DFT results

CdBiO3 (R3) by SevenNet-l3i5 (machine-learned potential) => mean atomic volume 15.1 Å³/atom
Hf₂AgPdCu₂ (#139) by r²SCAN => mean atomic volume 16.3 Å³/atom
HfCu2 (P6/mmm) by r²SCAN+rVV10 => mean atomic volume 14.6 Å³/atom
Rb2Li2SiO4 (P-1) by GGA-PBEsol => mean atomic volume 14.1 Å³/atom
BaPdSe₂ (#63) by GGA-PBEsol => mean atomic volume 27.5 Å³/atom
ordered Si₀.₃₇₅Ge₀.₆₂₅O₂ (#1) by r²SCAN => mean atomic volume 12.6 Å³/atom
HfVZrCrN₄ (#25) by r²SCAN => mean atomic volume 10.6 Å³/atom
Tl₃AsSeS₂ (#8) by LDA => mean atomic volume 25.5 Å³/atom
Ca₄Cu₃AgCo₂O₄S₄ (#21) by MACE-MPA-0 (machine-learned potential) (remark: doubtful: it relaxed to a cell whose proportions differ from the given one's by over 8%) => mean atomic volume 14.9 Å³/atom
KTlS (#11) by SevenNet-0 (machine-learned potential) => mean atomic volume 34.6 Å³/atom
ErRuAuSn (I-4m2) by GGA-PBEsol => mean atomic volume 18.7 Å³/atom
Ba₂CuAgAs₂ (#38) by r²SCAN => mean atomic volume 31.1 Å³/atom
ordered Sn₀.₅Si₂.₅N₄ (#216) by r²SCAN => mean atomic volume 9.0 Å³/atom
YSc₂S₃ (#164) by GGA-PBEsol => mean atomic volume 18.1 Å³/atom
Y2FeAl5Ga (I4mm) by MACE-MPA-0 (machine-learned potential) => mean atomic volume 18.2 Å³/atom
ordered SrAl₀.₇₅In₀.₂₅ (#6) by r²SCAN => mean atomic volume 38.2 Å³/atom
ZrF (P42/mmc) by GGA-PBEsol => mean atomic volume 15.9 Å³/atom
InSnI3 (C2/m) by r²SCAN => mean atomic volume 41.9 Å³/atom
Sn₄Ge₄SeSTe₆ (#6) by GGA-PBEsol => mean atomic volume 27.0 Å³/atom
Sb2SSe2 (R3m) by PET-OMat-S+D3(BJ) (machine-learned potential) => mean atomic volume 25.7 Å³/atom
Au₄InSn₂Sb (#25) by PET-OMat-S (machine-learned potential) => mean atomic volume 22.7 Å³/atom
NaLa₂TlSeS₃ (#6) by r²SCAN => mean atomic volume 28.6 Å³/atom
YAl₂InN₄ (#12) by LDA => mean atomic volume 10.6 Å³/atom
WNi₄ (#12) by PET-OMat-S (machine-learned potential) (remark: doubtful) => mean atomic volume 12.2 Å³/atom [experiment: WNi4 (I4/m): volume 11.67 Å³/atom (diffraction)]
LiCu₂Ag₂Zn₄ (#71) by r²SCAN+SOC => mean atomic volume 14.0 Å³/atom
Ca₆SeTeS₄ (#5) by PET-OMat-S (machine-learned potential) => mean atomic volume 25.4 Å³/atom
InSbNb₂O₈ (#5) by r²SCAN => mean atomic volume 12.1 Å³/atom
B8 MgTe by PET-MAD-S 1.6 (machine-learned potential) => mean atomic volume 26.3 Å³/atom [experiment: MgTe (P63mc): volume 33.00 Å³/atom (diffraction)]
Pb4Sn4Se2Te5S (C2/m) by HSE => mean atomic volume 31.1 Å³/atom
TaCr₂S₆ (#162) by SCAN+rVV10 => mean atomic volume 18.8 Å³/atom
Bi₃AsS₃ (#11) by HSE => mean atomic volume 28.3 Å³/atom
BaZn₂AlGe (#107) by MACE-MPA-0 (machine-learned potential) => mean atomic volume 22.6 Å³/atom